Calculations on Al2CO [P-6m2] (at 3 GPa) with r²SCAN (remark: without LO-TO splitting) yield a top zone-centre optical mode of 796 cm^-1. Calculations on an atomically thin sheet of ordered Zr0.5Ti0.5Te2 (biaxially strained in plane by -1.5%) with LDA yield a workfunction of 5.05 eV. With HSE, we obtain for RbYCr2O6 [P4/mmm] (magnetic moments reversed on every other (001) plane) a net magnetic moment μ of 0.01 μ_B/atom. Calculations on Tl3B2Ta2NbO12 [Amm2] with SevenNet-l3i5 (machine-learned potential) yield a wavenumber of the lowest-lying optical phonon at the Brillouin zone centre (negative if imaginary) of -133.9 cm^-1. With PET-MAD-S 1.6+D3(BJ) (machine-learned potential), we obtain for Sc5GaN6 [C2/m] an enthalpy of formation of -1.95 eV per atom. With GGA-PBE, we obtain for MoGeSi [I4mm] (+2.4% biaxial strain in (110), no Poisson relaxation) a density of states N(E) averaged over approximately E_F ± 0.2 eV of 0.164 states/eV per atom and a Fermi-surface average of v_F of 4.044 10⁵ m/s. In experiments on RbBr (Fm-3m), the highest zone-centre phonon is 88 cm⁻¹ (film, far-infrared transmission). Calculations on rocksalt RbBr with GGA-PBE (remark: without LO-TO splitting) yield a top zone-centre optical mode of 76 cm^-1. With GGA-PBE, we obtain for Hg5Zn3S7Se [P3m1] (-0.5% biaxial strain parallel to (11-20)) an energy difference ΔE with respect to the unstrained lattice of 0.342 meV per atom and a mean in-plane normal stress in the tension-positive convention of -0.404 GPa. Measurements on ZrN (Fm-3m) find a volume of 11.99 Å³/atom (diffraction). Calculations on ZrN [P63/mmc] with rev-vdW-DF2 yield a cell volume per atom of 12.1 Å3/atom. Calculations on PtNi3Si4 [Pm] (-1.5% biaxial strain in the (001) plane, other dimensions held) with GFN1-xTB (tight binding) (remark: doubtful: it relaxed to a cell whose proportions differ from the given one's by over 8%) yield an energy difference ΔE with respect to the unstrained lattice of 4.489 meV per atom and a mean in-plane normal stress in the tension-positive convention of -3.580 GPa. Calculations on ZrCl4 [P2/c] ([100] axis strained uniaxially by -3%) with optB88-vdW (remark: doubtful) yield an electron band mass of 2.54 mₑ. With PET-OMat-S (machine-learned potential), we obtain for MgO ([111] axis strained uniaxially by -2.4%) an energy difference ΔE with respect to the unstrained lattice of 5.572 meV per atom and a uniaxial stress (+ tensile, − compressive) of -7.702 GPa. Calculations on PbCdSe2 [P-6m2] (on the lattice of PbZnSe2) with r2SCAN+rVV10 yield a density of states N(E) averaged over approximately E_F ± 0.2 eV of 0.371 states/eV per atom. In experiments on Mo3Ga (Pm-3n), a = 4.938 Å (2 K, diffraction). Calculations on A15 Mo3Ga [Pm-3n] with GGA-PBEsol yield a density ρ of 9.996 g/cm^3, a mean NN distance of 2.530 Å, a cell parameter a of 4.916 Å and a ⟨d_NN⟩ (Mo site, 14-fold coordination) of 2.856 Å. Experiment gives unstrained Cu2MnSn (Fm-3m) a net moment of 1.03 μB/atom. With GGA-PBEsol, we obtain for Cu2MnSn [Cmcm] (-1.5% biaxial strain in the (100) plane) a net magnetic moment μ of 0.81 μ_B/atom. With r²SCAN, we obtain for Au a density of states N(E) averaged over approximately E_F ± 0.2 eV of 0.273 states/eV per atom and a Fermi-surface average of v_F of 14.19 10⁵ m/s. With PBE+D3(BJ), we obtain for HfSn3S8 [P-3m1] (same cell size and shape as HfSn3Se8) a mean NN distance of 2.612 Å and a ⟨d_NN⟩ (S site, 3-fold coordination) of 2.620 Å. With HSE06@PBE, we obtain for ordered Cd0.5Zn0.5S [P-4m2] ([100] axis strained uniaxially by -1.5%) a calculated bandgap of 2.30 eV. With GGA-PBEsol, we obtain for an atomically thin sheet of ordered W0.5Mo0.5S2 (biaxially strained in plane by -1.5%) a VBM depth below vacuum of 5.79 eV. With LDA, we obtain for MgZn2O3 [Cm] (+0.8% biaxial strain parallel to (001)) a cell volume per atom of 11.5 Å3/atom. With Stillinger-Weber (force field), we obtain for ordered ZnS0.75Te0.25 [P3m1] a bulk modulus B_0 of 107 GPa. With SevenNet-0 (machine-learned potential), we obtain for B27 TiSi ([010] axis strained uniaxially by -1.2%) an energy difference ΔE with respect to the unstrained lattice of 0.671 meV per atom and a uniaxial stress (+ tensile, − compressive) of -1.192 GPa. With HSE06@PBE, we obtain for an atomically thin sheet of PbSn3O4 (remark: doubtful) an EA of 1.95 eV. Calculations on In4Ga2P5As [Pm] with GGA-PBE yield a direction-averaged hole mass m_h (harmonic mean) of 0.094 mₑ. With r²SCAN, we obtain for smithsonite (ZnCO3) (+1.6% biaxial strain parallel to (0001)) an electron band mass of 0.66 mₑ. Calculations on ordered AlP0.5As0.5 [Cm] with PET-OMAD-S (machine-learned potential) yield a cell volume per atom of 21.6 Å3/atom. With revPBE, we obtain for TiPtRu2Si4 [Pm] (at 10 GPa) a cell volume per atom of 14.1 Å3/atom. With HSE06@PBE, we obtain for ordered Cs0.5K0.5F [P4/mmm] (same cell size and shape as CsRbF2) a calculated E_g (direct) of 7.117 eV. With r²SCAN, we obtain for BaCdOS [Cmcm] (same cell size and shape as BaZnOS) (remark: without LO-TO splitting) a top zone-centre optical mode of 602 cm^-1. With LDA, we obtain for KSe3Cl [R3m] (remark: doubtful) a direction-averaged hole mass m_h (harmonic mean) of 1.624 mₑ. Calculations on Ti4ZnPbC2 [P-6m2] ([11-20] axis strained uniaxially by -1%) with GGA-PBE yield a cell volume per atom of 14.8 Å3/atom. With PET-OMAD-S (machine-learned potential), we obtain for ordered PtGe0.25Si0.75 [Pm] ([100] axis strained uniaxially by -2%) a cell volume per atom of 15.1 Å3/atom.